DFT results

Crystal; Symmetry; System; Theory; Remark; Result; observed
NaRbLa2O4; #187; -; PBEsol; -; volume 17.8 Å³ per atom; -
4H-germanium carbide; -; -; GFN1-xTB (tight binding); -; me* 0.35 m_e; -
Al6GaP4As3; R3m; +1.6% biaxial strain in the (0001) plane; PBEsol; -; me* 0.34 m_e; -
Zr2CoNiSi2; #12; under uniaxial strain of +1.5% in the [100] direction, other dimensions fixed; r2SCAN; -; "near-Fermi-level density of states (DOS, window half-width ≈ 0.2 eV) 0.546 states/eV per atom; ΔE vs. the undeformed cell 3.465 meV per atom; uniaxial stress (tension positive) 4.888 GPa"; -
orthorhombic tantalum(V) nitride; -; (100)-plane biaxial strain: +1%; r2SCAN; -; theoretical VBM–CBM gap 1.65 eV; -
Cs3RhClF5; #8; lattice fixed to that of Rb3RhClF5; r2SCAN+SOC; -; theoretical VBM–CBM gap 2.35 eV; -
Ru3GaGe2; #191; P6/mmm site ordering, fraction of unlike pairs = 30%; HSEsol; -; theoretical VBM–CBM gap 0.00 eV; -
InCuO; #67; at 7.5 GPa; PBEsol; -; "cell parameter a 6.030 Å; cell parameter along the b axis 8.841 Å; lattice parameter c 3.202 Å; ρ_calc 7.563 g/cm3; mean nearest-neighbor separation 1.985 Å; minimum distance from O to its nearest neighbors 1.840 Å"; -
IrRh2Pt12; #87; at 5 GPa; vdW-DF3-opt2; -; near-Fermi-level density of states (DOS, window half-width ≈ 0.4 eV) 1.516 states/eV per atom; -
CdPb5O6; -; 2D form; HSE06; -; theoretical VBM–CBM gap 3.16 eV; -
Cu3ZnAl2; #74; -; PET-MAD-S 1.6 (machine-learned potential); -; volume 12.7 Å³ per atom; -
BNH2; #96; at 2 GPa; rVV10; -; volume 8.1 Å³ per atom; BNH2 (P43212) at ambient pressure: volume 10.14 Å³/atom (diffraction)
ferroelectric orthorhombic zirconia; -; (010)-plane biaxial strain: +3%; MS1; -; direction-averaged hole mass mh (harmonic mean) 2.607 m_e; -
Zr2CrTi2Mn; Cmcm; -; PBEsol; -; "near-Fermi-level density of states (DOS, window half-width ≈ 0.4 eV) 1.101 states/eV per atom; G_Hill 35.24 GPa; Hill Young's modulus EH 97.84 GPa; Hill-averaged Poisson ratio 0.388; vL (polycrystal) 5.398 km/s; vt (polycrystal) 2.309 km/s"; -
Ru6Cd5P; #71; at 5 GPa; r2SCAN; -; "near-Fermi-level density of states (DOS, window half-width ≈ 0.4 eV) 0.791 states/eV per atom; spin polarization near the Fermi level -19.23 %; max. atomic spin moment ms 1.126 μB"; -
Sc4O3; #139; -; WC; -; formation energy from the elements -2.74 eV atom⁻¹; -
Ta5W4Mo; #123; ε_[110] = +1.5%, uniaxial; HSE06; -; volume 16.8 Å³ per atom; -
TiNbW2Al12; #47; -; r2SCAN; -; "cell parameter a 3.804 Å; cell parameter along the b axis 7.622 Å; lattice parameter c 8.396 Å; ρ_calc 5.677 g/cm3; mean nearest-neighbor separation 2.685 Å; minimum distance from Al to its nearest neighbors 2.670 Å"; -
silicon (Si); #12; -; Stillinger-Weber (force field); without LO-TO splitting; top zone-centre optical mode 594 cm⁻¹; Si (diamond cubic, Fd-3m): highest zone-centre phonon 520 cm⁻¹ (single crystal, micro-Raman)
HfZr2Ni4Ge4; #71; -; HSE06; -; volume 14.8 Å³ per atom; -
CV2; #60; at 10 GPa; r2SCAN; -; "d_max from V to its first coordination shell 2.014 Å; volume strain εV -3.525 %"; -
SrScF5; Immm; -; r2SCAN; -; formation energy from the elements -4.22 eV atom⁻¹; -
FePt6Pd; #25; -; EAM (force field); -; "G_Hill 61.35 GPa; Hill Young's modulus EH 169.8 GPa; Hill-averaged Poisson ratio 0.384; vL (polycrystal) 4.141 km/s; vt (polycrystal) 1.799 km/s; θD from the mean sound velocity 247.6 K"; -
MnPd; #123; at 6 GPa; rVV10; not the ground state; theoretical VBM–CBM gap 0.00 eV; -